First-principles data

## AgZn2InTe4 (space group I-42m)
r2SCAN+rVV10 results
cell volume per atom: 30.7 Å3/atom

## Cu2Sr4O7 (space group C2/m)
r2SCAN+U results
cell volume per atom: 13.9 Å3/atom

## BiNdO2Cl2 (space group P4/nmm)
r2SCAN+rVV10 results
cell volume per atom: 18.4 Å3/atom

## Al3Ba2Si (space group Pmm2)
r²SCAN results
cell volume per atom: 29.8 Å3/atom

## lanthanum monogermanide (LaGe) (space group Cmcm)
r²SCAN results
cell volume per atom: 26.9 Å3/atom
measured: volume = 26.46 Å³/atom (diffraction)

## ZrHg3 (space group Pm-3m)
r²SCAN results
cell volume per atom: 21.4 Å3/atom
measured: volume = 20.79 Å³/atom (diffraction)

## Ti16C8BiAs7 (space group P-6m2)
r²SCAN results
cell volume per atom: 13.6 Å3/atom

## CuTbOS (space group P4/nmm)
r²SCAN results
cell volume per atom: 15.2 Å3/atom

## NaAgAl2Se4 (space group I-4)
r²SCAN results
cell volume per atom: 25.4 Å3/atom

## Al3CuSc2 (space group R-3m)
GGA-PBEsol results
cell volume per atom: 16.8 Å3/atom

## ordered In0.5Al0.5Bi (space group I-42d)
r2SCAN+rVV10 results
cell volume per atom: 34.7 Å3/atom

## CA2 (CaAl4O7) (space group C2/c)
HSE results
cell volume per atom: 12.4 Å3/atom
measured: volume = 12.32 Å³/atom (diffraction)